Q: What does DFT (r2SCAN) give for defect chalcopyrite CdAl$_{2}$Se$_{4}$ (remark: without LO-TO splitting)?
A: The top zone-centre optical mode is 373 cm-1.

Q: What does r²SCAN+rVV10 give for tetragonal TlReO$_{4}$ (remark: without LO-TO splitting)?
A: The top zone-centre optical mode is 985 cm-1.

Task: estimate the r²SCAN+D4 result for Lu2CCl2 (space group R-3m) (remark: without LO-TO splitting).
Answer: top zone-centre optical mode 561 cm-1

Q: What does DFT (r2SCAN) give for AgTaO$_{3}$ (space group No. 216) (remark: without LO-TO splitting)?
A: The top zone-centre optical mode is 905 cm-1.

Q: What does DFT (r2SCAN) give for Ag₃AsBr₆ (space group C2/m) (remark: without LO-TO splitting)?
A: The top zone-centre optical mode is 157 cm-1.

Experimentally, SnO2 (rutile, P42/mnm) has a highest zone-centre phonon of 779.5 cm⁻¹ (powder, 80 K, Raman spectroscopy).
Q: What does r²SCAN+rVV10 give for alpha-PbO2-type SnO2 (space group Pbcn) (remark: without LO-TO splitting)?
A: The top zone-centre optical mode is 752 cm-1.

Task: estimate the DFT (r2SCAN) result for Hg2SnSe4 (space group I-42m) (remark: without LO-TO splitting).
Answer: top zone-centre optical mode 230 cm-1

Q: What does hybrid DFT (HSE06) give for tetragonal BiOBr (space group P4/nmm) (remark: without LO-TO splitting)?
A: The top zone-centre optical mode is 499 cm-1.

Q: What does r²SCAN+rVV10 give for KNaCl2 (space group I41/amd) (remark: without LO-TO splitting)?
A: The top zone-centre optical mode is 210 cm-1.

Task: estimate the r²SCAN+rVV10 result for Pb$_{5}$I$_{2}$F$_{8}$ (space group No. 160) (remark: without LO-TO splitting).
Answer: top zone-centre optical mode 387 cm-1

In experiments on BaTeO3 (P21/m), the highest zone-centre phonon is 750 cm⁻¹ (infrared absorption).
Task: estimate the hybrid DFT (HSE06) result for BaTeO$_{3}$ (space group No. 11) (remark: without LO-TO splitting).
Answer: top zone-centre optical mode 769 cm-1

Q: What does r²SCAN+rVV10 give for Hg$_{2}$P$_{2}$Se$_{6}$ (space group No. 2) (remark: without LO-TO splitting)?
A: The top zone-centre optical mode is 466 cm-1.